Simulation summary

At the DFT-r2SCAN level, AlF$_8$InK$_2$ (P1) (remark: without LO-TO splitting) shows a top zone-centre optical mode of 664 cm-1.

At the DFT-r2SCAN level, stannite CuGaS$_4$Zn$_2$ (remark: without LO-TO splitting) shows a top zone-centre optical mode of 354 cm-1.

According to r2SCAN+rVV10, strontium metaphosphate (SrP$_2$O$_6$) (P2$_1$/c) (remark: without LO-TO splitting) has a top zone-centre optical mode of 1268 cm-1.

At the r2SCAN+rVV10 level, boric oxide (B$_2$O$_3$) (P3$_2$) (remark: without LO-TO splitting) shows a top zone-centre optical mode of 1530 cm-1.

According to PBEsol+U, CaCuF$_4$ (I4/mcm) (remark: without LO-TO splitting) has a top zone-centre optical mode of 499 cm-1.

According to DFT-HSE06, Nb2O5 (P2) (remark: without LO-TO splitting) has a top zone-centre optical mode of 908 cm-1. In the lab, Nb2O5 (H, P2/m) shows a highest zone-centre phonon of 995 cm⁻¹ (298 K).

According to r2SCAN+rVV10, caesium cadmium bromide (CsCdBr$_3$) (P6$_3$/mmc) (remark: without LO-TO splitting) has a top zone-centre optical mode of 187 cm-1.

According to r2SCAN+rVV10, Ba2ZrTe4 (Pbam) (remark: without LO-TO splitting) has a top zone-centre optical mode of 203 cm-1.

According to DFT-r2SCAN, B$_2$Se$_4$Zn (I$\bar{4}$) (remark: without LO-TO splitting) has a top zone-centre optical mode of 597 cm-1.

At the DFT-r2SCAN level, Pb2PoSe (R-3m) (remark: without LO-TO splitting) shows a top zone-centre optical mode of 109 cm-1.

At the r2SCAN+rVV10 level, rhombohedral zinc chloroborate boracite (remark: without LO-TO splitting) shows a top zone-centre optical mode of 1392 cm-1.

At the DFT-HSE06 level, titanium nitride fluoride (TiNF) (Imma) (remark: without LO-TO splitting) shows a top zone-centre optical mode of 784 cm-1.

At the DFT-r2SCAN level, PbICl (Pnma) (remark: without LO-TO splitting) shows a top zone-centre optical mode of 193 cm-1.

According to DFT-r2SCAN, delafossite CuAlO2 (R-3m) (remark: without LO-TO splitting) has a top zone-centre optical mode of 773 cm-1. Measurements on it find a highest zone-centre phonon of 767 cm⁻¹ (delafossite, powder, Raman spectroscopy).

According to r2SCAN+rVV10, BeK$_2$Se$_2$ (Ibam) (remark: without LO-TO splitting) has a top zone-centre optical mode of 485 cm-1.

According to DFT-r2SCAN, CaSiF6 (R-3) (remark: without LO-TO splitting) has a top zone-centre optical mode of 725 cm-1.

At the DFT-r2SCAN level, TlInS2-III (P63/mmc) (remark: without LO-TO splitting) shows a top zone-centre optical mode of 289 cm-1.

According to DFT-r2SCAN, O$_5$Rb$_4$W (Cm) (remark: without LO-TO splitting) has a top zone-centre optical mode of 854 cm-1.

According to r2SCAN+D4, AsPS3 (C2) (remark: without LO-TO splitting) has a top zone-centre optical mode of 488 cm-1.

At the r2SCAN+rVV10 level, lutetium(III) sulfide (Lu$_2$S$_3$) (Pnma) (remark: without LO-TO splitting) shows a top zone-centre optical mode of 358 cm-1. In experiments on Lu2S3 (R-3c), the highest zone-centre phonon is 312 cm⁻¹ (doped, highest Raman peak).

At the DFT-r2SCAN level, B$_2$Na$_3$O$_6$Sc (P$\bar{3}$m1) (remark: without LO-TO splitting) shows a top zone-centre optical mode of 1255 cm-1.

According to DFT-r2SCAN, Be$_7$N$_6$Si (Pc) (remark: without LO-TO splitting) has a top zone-centre optical mode of 1076 cm-1.

At the DFT-r2SCAN level, F$_2$O$_5$Sc$_2$U (P4/mmm) (remark: without LO-TO splitting) shows a top zone-centre optical mode of 687 cm-1.

At the r2SCAN+rVV10 level, antimony sulfochloride (SbSCl) (Pnma) (remark: without LO-TO splitting) shows a top zone-centre optical mode of 328 cm-1.

At the DFT-HSE06 level, BiCsF$_6$Rb$_2$ (Pmmm) (remark: without LO-TO splitting) shows a top zone-centre optical mode of 369 cm-1.

At the r2SCAN+rVV10 level, hexagonal lithium strontium phosphate (remark: without LO-TO splitting) shows a top zone-centre optical mode of 1130 cm-1.

At the DFT-r2SCAN level, AsHMgSr (P3m1) (remark: without LO-TO splitting) shows a top zone-centre optical mode of 1012 cm-1.

At the DFT-PBE level, calcium metaniobate (CaNb$_2$O$_6$) (C2/m) (remark: without LO-TO splitting) shows a top zone-centre optical mode of 836 cm-1. Experiment gives CaNb2O6 (Pbcn) a highest zone-centre phonon of 904 cm⁻¹ (powder, FT-Raman at room temperature).

At the r2SCAN+rVV10 level, tin(II) bromide iodide (SnIBr) (P2$_1$/c) (remark: without LO-TO splitting) shows a top zone-centre optical mode of 167 cm-1.

At the r2SCAN+rVV10 level, cesium lead trifluoride (CsPbF$_3$) (R3m) (remark: without LO-TO splitting) shows a top zone-centre optical mode of 216 cm-1.